Crystal  Symmetry  System  Theory  Remark  Result  experimental value
CuPt-type InAlP$_2$  -  +2% uniaxial strain along [0001]  PBEsol0  -  calculated band gap 2.53 eV  In0.5Al0.5P (zincblende random alloy, F-43m): smallest direct gap 2.6 eV (film, low-temperature optical absorption)
trigonal ZnP$_2$  P$\bar{3}$m1, No. 164  -  rVV10  -  incompressibility 63 GPa  ZnP2 (P41212): bulk modulus 63.6 GPa (single crystal, ultrasonic velocities)
orthorhombic Ca$_4$SeS$_2$Te  Pmmm, No. 47  -  DFT-HSE06  -  crystallographic density D$_x$ 3.396 g/cc; mean nearest-neighbor separation 2.933 angstrom; a-axis lattice constant 4.197 angstrom; lattice parameter b 5.965 angstrom; lattice constant c 8.420 angstrom; ⟨d⟩ from the Ca site to its 6 NNs 2.976 angstrom  -
Mg4ZnS5  I-4m2  -  DFT-PBEsol  -  volume 21.9 Å³ per atom  -
tetragonal MgZr$_4$Zn  P4/mmm, No. 123  -  SevenNet-l3i5 (machine-learned potential)  -  volume 21.8 Å³ per atom  -
tetragonal Ti$_2$PdSb$_3$  P$\bar{4}$m2, No. 115  -  MACE-MPA-0 (machine-learned potential)  -  lowest zone-centre optic mode frequency (negative when imaginary) 24.52 cm^-1  -
PtGeSi  Imm2  -  DFT-r2SCAN  -  volume 16.2 Å³ per atom  -
L12 Ni$_3$Fe  -  -1.2% biaxial strain in the (001) plane  DFT-HSE06  without LO-TO splitting  highest Γ-point phonon frequency 310 cm^-1  -